First-principles data

1. BeSO4·4H2O (space group I-4c2, no. 120): r2SCAN+rVV10 average volume per atom 9.3 Å^3/atom; vs observed: volume 9.55 Å³/atom (diffraction)